SrAg2Se2 (space group #139), on the lattice of SrAg2Te2 by HSE → calculated smallest direct gap 1.052 eV
wurtz-stannite AgCd2GaSe4 by HSE → calculated smallest direct gap 1.495 eV, harmonic average of the effective mass of holes over crystal directions 0.332 m_e; vs experiment: band gap = 1.7 eV (293 K, optical absorption edge)
HgZn3Se4 (space group P3m1) by HSE → calculated smallest direct gap 1.215 eV
Sc2InAl2N5 (space group #166) by r²SCAN → calculated smallest direct gap 2.108 eV
In2Al2PSb3 (space group #160) by HSE → calculated smallest direct gap 0.338 eV, harmonic average of the effective mass of holes over crystal directions 0.146 m_e
hexagonal ZnTe (space group #186), at 0.5 GPa by HSEsol → calculated smallest direct gap 2.176 eV; vs experiment: ZnTe (P63mc): band gap = 2.3 eV (nanostructure, micro-photoluminescence of single nanowires at room temperature)
Ca2Y2AgAuTe6 (space group #38), -1% biaxial strain in the (001) plane by r²SCAN+SOC → calculated smallest direct gap 0.855 eV
GeSi2C3 (space group P3m1), on the lattice of TiSi2C3 by HSE → calculated smallest direct gap 4.032 eV
ordered Ca0.8Ba0.2Te (space group #139) by HSE → calculated smallest direct gap 2.215 eV
Sc2InN3 (space group #11) by M06-2X → calculated smallest direct gap 5.223 eV
ordered Ge0.25Sn0.75O2 (space group #47), on the lattice of HfSn3O8 by r²SCAN → calculated smallest direct gap 0.813 eV
KInS2 (space group #166) by HSE → calculated smallest direct gap 3.157 eV
Cs3RbTe2 (space group P-4m2), -1.5% biaxial strain in the (001) plane by HSE → calculated smallest direct gap 2.591 eV, strain energy per atom 1.607 meV per atom, half-trace of the in-plane stress tensor (compression negative) -0.298 GPa
Li2AlCoO4 (space group P2/m) by r²SCAN → calculated smallest direct gap 1.972 eV
ordered PbSe0.25Te0.75 (space group #123), +3% biaxial strain in the (110) plane by HSE → calculated smallest direct gap 0.834 eV, strain energy per atom 20.20 meV per atom, half-trace of the in-plane stress tensor (compression negative) 2.961 GPa
SrSe2 (space group #15) by DFT-LDA → calculated smallest direct gap 0.599 eV